Computed values

crystal; symmetry; system; functional; remark; result; experiment
ZnCdO2; Cm; under biaxial strain of +1.5% in the (001) plane; CHGNet 0.3.0 (machine-learned potential); -; volume 14.8 Å³ per atom; -
Cr3WN4; P-6m2; under biaxial strain of -2.4% in the (11-20) plane; SevenNet-0 (machine-learned potential); -; volume 8.8 Å³ per atom; -
β-NaS; P63/mmc; -3% biaxial strain in the (11-20) plane; DFT-PBE; -; mean electron effective mass 0.60 electron masses; -
TiZrPb2O6; Amm2; -; DFT-PBE; -; volume 14.3 Å³ per atom; -
HfSnSi2O8; Imm2; -; SevenNet-0+D3(BJ) (machine-learned potential); -; volume 10.1 Å³ per atom; -
tetragonal perovskite TiBaO3; -; -3% uniaxial deformation along [001]; DFT-PBEsol; -; volume 12.5 Å³ per atom; unstrained TiBaO3 (P4mm): volume = 12.86 Å³/atom (diffraction)
La2RuAlO6; Fm-3m; -; SevenNet-0 (machine-learned potential); -; volume 11.9 Å³ per atom; -
Ti3ZrSi4; Pm; under biaxial strain of -2% in the (001) plane; PET-OMat-S (machine-learned potential); -; "energy relative to the unstrained cell 10.50 meV/atom; mean in-plane stress, positive in tension -5.453 GPa"; -
Sn3Si; P-4m2; -; DFT (r2SCAN); -; "lattice constant a 4.438 Å; lattice constant c 6.314 Å; density 5.130 g/cm³; mean distance to the nearest neighbour 2.687 Å; shortest distance from Si to its first shell of neighbours 2.649 Å; longest distance from Si to its first shell of neighbours 2.649 Å"; -
GaAuO2; P4mm; -; rev-vdW-DF2; -; formation energy -0.41 eV per atom; -
HfZrPb2O6; Pmm2; -; DFT-PBEsol; -; formation energy -2.61 eV per atom; -
Sn2PdAu; P-31m; lattice fixed to that of AuCuSn2; LAK; doubtful; density of states within about 0.4 eV of the Fermi level 0.352 states/eV per atom; -
Pb2BiTaO6; Amm2; -; MACE-MPA-0 (machine-learned potential); -; volume 17.6 Å³ per atom; -
ZrSi4N5; R-3m; -; MACE-MPA-0 (machine-learned potential); without LO-TO splitting; highest zone-center phonon frequency 666 cm⁻¹; -
In2Al3As5; R3m; -; DFT-PBE; -; calculated smallest direct gap 0.539 eV; -
Li2BiSbO4; Pmma; -; mBJ; -; calculated band gap 0.80 eV; -
Mo2NbW; P2/m; -; SevenNet-l3i5 (machine-learned potential); -; lowest optical phonon at the zone centre (negative if imaginary) 110.9 cm⁻¹; -
AgCo; P-6m2; -2.4% uniaxial deformation along [1-100]; WC; -; net magnetic moment 0.87 μB per atom; -
Sn2C3Si3; P3m1; -; SevenNet-l3i5 (machine-learned potential); doubtful: it relaxed to a cell whose proportions differ from the given one's by over 8%; lowest optical phonon at the zone centre (negative if imaginary) 72.50 cm⁻¹; -
PtCo3Si4; R3; -; GFN1-xTB (tight binding); -; "shear modulus (Hill average) 50.50 GPa; Young's modulus (Hill average) 135.9 GPa; elastic constant C11 223.4 GPa; elastic constant C12 124.4 GPa; elastic constant C13 110.9 GPa; elastic constant C33 188.2 GPa"; -
YZn; Pm-3m; on the lattice of LaZn; DFT-PBEsol; -; "mean distance to the nearest neighbour 3.194 Å; mean distance from the Y site to its 8 nearest neighbours 3.194 Å"; -
AlSc2GaB2N6; Cm; +2% uniaxial deformation along [100]; WC; -; calculated band gap 1.96 eV; -
Bi; -; atomically thin sheet; DFT-PBEsol; -; mean in-plane Young's modulus of the sheet 24.90 N/m; -
ZrSSe; -; atomically thin sheet; DFT-PBE; -; "mean distance to the nearest neighbour 2.616 Å; height between the outermost atoms 3.030 Å; lattice constant a 3.741 Å; mean distance from the Zr site to its 6 nearest neighbours 2.640 Å"; -
TiHfSr2O6; I4/m; under biaxial strain of +2.4% in the (110) plane; DFT-PBEsol; -; volume 13.1 Å³ per atom; -
GaAlBAs3; P3m1; -; HSE06@PBE; -; calculated smallest direct gap 0.838 eV; -
Li2Sn2O5; Ccc2; +1.5% uniaxial strain along [010]; mBJ; -; calculated band gap 3.74 eV; -
GeSi2O6; C222; at a pressure of 9 GPa; DFT-PBEsol; doubtful; lattice constant c 5.690 Å; -
AlBN2; Amm2; -; rev-vdW-DF2; -; "lattice constant a 6.116 Å; lattice constant b 2.790 Å; lattice constant c 15.00 Å; density 2.562 g/cm³; mean distance to the nearest neighbour 1.560 Å"; -
Al4P2AsSb; Pmm2; +1.5% uniaxial strain along [100]; PBE0@PBE; -; calculated band gap 1.98 eV; -
GaInAl3N5; R3m; -; DFT-PBE; -; mean electron effective mass 0.36 electron masses; -
Al6Ni; R-3m; under biaxial strain of -3.6% in the (0001) plane; MS2; -; density of states within about 0.2 eV of the Fermi level 0.368 states/eV per atom; -